## LiScCl4 [P2/m]
optB88-vdW results
volume: 22.8 Å³/atom

## potassium zinc chloride [I4/mmm]
r²SCAN results
volume: 26.6 Å³/atom
observed: K2ZnCl4 (Pna21): volume = 28.69 Å³/atom (diffraction)

## La2Ag4Zn3In [Amm2]
r²SCAN results
bulk modulus: 74 GPa

## AgCuV2O4 [P-6m2]
GGA-PBEsol results
net moment: 0.11 μB/atom

## YInSc2Te2 [P4mm], (001) in-plane biaxial strain of -0.8%
WC results
density of states within about 0.2 eV of the Fermi level: 1.046 states/eV per atom

## Be3Zn2S3Se2 [R3m]
r²SCAN results
hole mass (harmonic mean over directions): 0.424 m_e

## ScAlN2 [Cmmm]
GGA-PBEsol results
energy of formation: -1.60 eV/atom

## CaClI [C2/m]
rVV10 results
energy of formation: -2.31 eV/atom

## CuHgAs [P63mc]
LDA results
volume: 20.5 Å³/atom

## TiRuPdGa [I-4m2], with the lattice vectors of ZrRuPdGa
GGA-PBEsol results
resistivity from phonons at 300 K (in the basal plane): 154.4 μΩ cm
resistivity from phonons at 300 K (along c): 10.15 μΩ cm
electron-phonon coupling constant λ: 0.328
electrons' mean free path at 300 K: 6.222 nm

## tellurium dioxide [Pmc21]
rVV10 results
lowest optical phonon at the zone centre (negative if imaginary): -52.92 cm⁻¹

## GaAl2N3 [Imm2], at 3 GPa
revM06 results
theoretical band gap: 6.33 eV
observed: GaAl2N3 (alloy, P63mc): band gap = 4.87 eV (film, optical transmittance and reflectance)

## Mg2TiO4 [P-3m1], +4.5% shear strain between [1-100] and [0001]
r²SCAN results
lowest optical phonon at the zone centre (negative if imaginary): 94.97 cm⁻¹
mean electronic relative permittivity: 3.288
long-wavelength refractive index (mean over directions): 1.813
observed: unstrained Mg2TiO4 (cubic, Fd-3m): refractive index = 1.959 (at 589 nm)

## zinc sulphide [P63mc], at 10 GPa
Stillinger-Weber (force field) results
volume: 18.4 Å³/atom
observed: ZnS (4-layer polytype, P63mc) at ambient pressure: volume = 19.81 Å³/atom (diffraction)

## TiAg2 [Cmcm]
OFR2 results
remark: not the ground state
net moment: 0.22 μB/atom

## BaCd2AuZn [I4mm]
GGA-PBEsol results
bulk modulus: 54 GPa

## Be2Zn3Se5 [R3m]
AM05 results
remark: doubtful: it includes the strain energy of another functional's geometry
energy of formation: -0.67 eV/atom

## MgNaAgSnS4 [I-4], +1.6% strain applied along the [001] axis
PET-OMat-S (machine-learned potential) results
volume: 25.6 Å³/atom

## ZrWSn2S8 [C2/m]
r2SCAN+D3(BJ)-ATM+SOC results
volume: 23.0 Å³/atom

## Y2CBr2 [R-3m], +3.6% shear strain between [11-20] and [0001]
BEEF-vdW results
energy relative to the unstrained cell: 0.452 meV/atom
shear stress: 0.156 GPa

## RbCuCl2 [C2/m]
r²SCAN results
static permittivity: 3.2

## calcium selenate [I41/amd]
vdW-DF-cx results
mean electron mass: 0.55 m_e

## BaZrV2O8 [P-3m1]
HISS+SOC results
volume: 16.5 Å³/atom

## SnAg4In3 [P-6m2]
r2SCAN+SOC results
volume: 21.5 Å³/atom